Calculations on D022 HfGa3 with r²SCAN yield a highest phonon frequency of 237 cm-1, a mean phonon frequency of 142 cm-1, a Debye temperature of the mean phonon frequency of 272 K, a widest phonon gap of 0 cm-1, a zero point energy of 26.4 meV/atom and an isochoric specific heat at 298 K of 0.247 J/(g K).
Calculations on ZrSeS2 [P21/m, No. 11] with r2SCAN+rVV10 yield a highest phonon frequency of 535 cm-1, a mean phonon frequency of 212 cm-1, a Debye temperature of the mean phonon frequency of 406 K, a widest phonon gap of 220 cm-1, a zero point energy of 39.4 meV/atom and an isochoric specific heat at 298 K of 0.384 J/(g K).
With r2SCAN+rVV10, we obtain for GeSbSe [Pnna, No. 52] a highest phonon frequency of 304 cm-1, a mean phonon frequency of 145 cm-1, a Debye temperature of the mean phonon frequency of 278 K, a widest phonon gap of 28 cm-1, a zero point energy of 27.0 meV/atom and an isochoric specific heat at 298 K of 0.260 J/(g K).
Calculations on xenotime YPO4 [I41/amd, No. 141] with r²SCAN yield a highest phonon frequency of 1184 cm-1, a highest longitudinal phonon frequency at gamma of 1184 cm-1, a mean phonon frequency of 485 cm-1, a Debye temperature of the mean phonon frequency of 931 K, a widest phonon gap of 301 cm-1 and a zero point energy of 90.2 meV/atom.
With r²SCAN, we obtain for CaMg2Al2N4 [Cm, No. 8] a highest phonon frequency of 836 cm-1, a highest longitudinal phonon frequency at gamma of 836 cm-1, a mean phonon frequency of 428 cm-1, a Debye temperature of the mean phonon frequency of 822 K, a widest phonon gap of 0 cm-1 and a zero point energy of 79.7 meV/atom.
With r²SCAN, we obtain for Ti2In5 [P4/mbm, No. 127] a highest phonon frequency of 245 cm-1, a mean phonon frequency of 133 cm-1, a Debye temperature of the mean phonon frequency of 256 K, a widest phonon gap of 0 cm-1, a zero point energy of 24.8 meV/atom and an isochoric specific heat at 298 K of 0.251 J/(g K).
Calculations on Bi2GeSe4 [R-3m] with r2SCAN+rVV10 yield a highest phonon frequency of 188 cm-1, a mean phonon frequency of 101 cm-1, a Debye temperature of the mean phonon frequency of 194 K, a widest phonon gap of 0 cm-1, a zero point energy of 18.8 meV/atom and an isochoric specific heat at 298 K of 0.212 J/(g K).
Calculations on SrAgO2 [C2/m, No. 12] with r²SCAN yield a highest phonon frequency of 571 cm-1, a highest longitudinal phonon frequency at gamma of 571 cm-1, a mean phonon frequency of 250 cm-1, a Debye temperature of the mean phonon frequency of 479 K, a widest phonon gap of 32 cm-1 and a zero point energy of 46.4 meV/atom.
With r²SCAN, we obtain for KV5Se8 [Cm, No. 8] (remark: may be too low, without LO-TO splitting) a highest phonon frequency of 308 cm-1.
Calculations on orthorhombic CoSe2 [Pnnm, No. 58] with r²SCAN yield a highest phonon frequency of 253 cm-1, a mean phonon frequency of 177 cm-1, a Debye temperature of the mean phonon frequency of 339 K, a widest phonon gap of 0 cm-1, a zero point energy of 32.9 meV/atom and an isochoric specific heat at 298 K of 0.324 J/(g K). Experiment gives CoSe2 (phase not stated) a Debye temperature of 340 K (single crystal, calorimetric).
Calculations on La4Cu4O4Se3S [P4mm, No. 99] with r²SCAN yield a highest phonon frequency of 545 cm-1, a highest longitudinal phonon frequency at gamma of 545 cm-1, a mean phonon frequency of 190 cm-1, a Debye temperature of the mean phonon frequency of 364 K, a widest phonon gap of 25 cm-1 and a zero point energy of 35.3 meV/atom.
With r²SCAN, we obtain for Cu9SbAs2S12 [I-42m, No. 121] (remark: may be too low, without LO-TO splitting) a highest phonon frequency of 343 cm-1.
With r²SCAN, we obtain for Cr3Si-type Mo3Si a highest phonon frequency of 354 cm-1, a mean phonon frequency of 230 cm-1, a Debye temperature of the mean phonon frequency of 442 K, a widest phonon gap of 8 cm-1, a zero point energy of 42.8 meV/atom and an isochoric specific heat at 298 K of 0.283 J/(g K). Experimentally, it has a Debye temperature of 560 K (polycrystal, calorimetric, low-temperature specific heat).
Calculations on SrGa4O7 [Pmn21] with r²SCAN yield a highest phonon frequency of 792 cm-1, a highest longitudinal phonon frequency at gamma of 792 cm-1, a mean phonon frequency of 361 cm-1, a Debye temperature of the mean phonon frequency of 693 K, a widest phonon gap of 96 cm-1 and a zero point energy of 67.2 meV/atom.
Calculations on Ba3Se2S [P-3m1] with r2SCAN+rVV10 yield a highest phonon frequency of 235 cm-1, a highest longitudinal phonon frequency at gamma of 235 cm-1, a mean phonon frequency of 110 cm-1, a Debye temperature of the mean phonon frequency of 210 K, a widest phonon gap of 0 cm-1 and a zero point energy of 20.4 meV/atom.
Calculations on Mn(O2)F4 [P-1, No. 2] with r2SCAN+rVV10 (remark: has imaginary modes; may be too low, without LO-TO splitting) yield a highest phonon frequency of 1642 cm-1.
Calculations on LiGaV4O8 [I-4, No. 82] with r2SCAN+U yield a highest phonon frequency of 704 cm-1, a mean phonon frequency of 400 cm-1, a Debye temperature of the mean phonon frequency of 767 K, a widest phonon gap of 19 cm-1, a zero point energy of 74.4 meV/atom and an isochoric specific heat at 298 K of 0.622 J/(g K).
With r²SCAN, we obtain for In4GeS3 [I4/mmm, No. 139] a highest phonon frequency of 213 cm-1, a mean phonon frequency of 125 cm-1, a Debye temperature of the mean phonon frequency of 241 K, a widest phonon gap of 0 cm-1, a zero point energy of 23.3 meV/atom and an isochoric specific heat at 298 K of 0.307 J/(g K).
With r2SCAN+rVV10, we obtain for In7S10 [R32, No. 155] a highest phonon frequency of 377 cm-1, a highest longitudinal phonon frequency at gamma of 377 cm-1, a mean phonon frequency of 191 cm-1, a Debye temperature of the mean phonon frequency of 367 K, a widest phonon gap of 45 cm-1 and a zero point energy of 35.6 meV/atom.
Calculations on CdZn4Se5 [I-4m2, No. 119] with r²SCAN yield a highest phonon frequency of 241 cm-1, a highest longitudinal phonon frequency at gamma of 241 cm-1, a mean phonon frequency of 146 cm-1, a Debye temperature of the mean phonon frequency of 281 K, a widest phonon gap of 0 cm-1 and a zero point energy of 27.2 meV/atom.
With r2SCAN+rVV10, we obtain for ZnGeF4 [C2/c, No. 15] a highest phonon frequency of 566 cm-1, a highest longitudinal phonon frequency at gamma of 564 cm-1, a mean phonon frequency of 231 cm-1, a Debye temperature of the mean phonon frequency of 443 K, a widest phonon gap of 0 cm-1 and a zero point energy of 42.9 meV/atom.
With r²SCAN, we obtain for B3 BeSe a highest phonon frequency of 611 cm-1, a highest longitudinal phonon frequency at gamma of 574 cm-1, a mean phonon frequency of 326 cm-1, a Debye temperature of the mean phonon frequency of 625 K, a widest phonon gap of 223 cm-1 and a zero point energy of 60.6 meV/atom.
Calculations on Ba3As2O [Pbam, No. 55] with r2SCAN+rVV10 yield a highest phonon frequency of 419 cm-1, a highest longitudinal phonon frequency at gamma of 346 cm-1, a mean phonon frequency of 128 cm-1, a Debye temperature of the mean phonon frequency of 246 K, a widest phonon gap of 40 cm-1 and a zero point energy of 23.9 meV/atom.
Calculations on KNiGa2(PO4)3·2H2O [C2/c, No. 15] with r2SCAN+U yield a highest phonon frequency of 3584 cm-1, a highest longitudinal phonon frequency at gamma of 3584 cm-1, a mean phonon frequency of 667 cm-1, a Debye temperature of the mean phonon frequency of 1280 K, a widest phonon gap of 1753 cm-1 and a zero point energy of 124.1 meV/atom.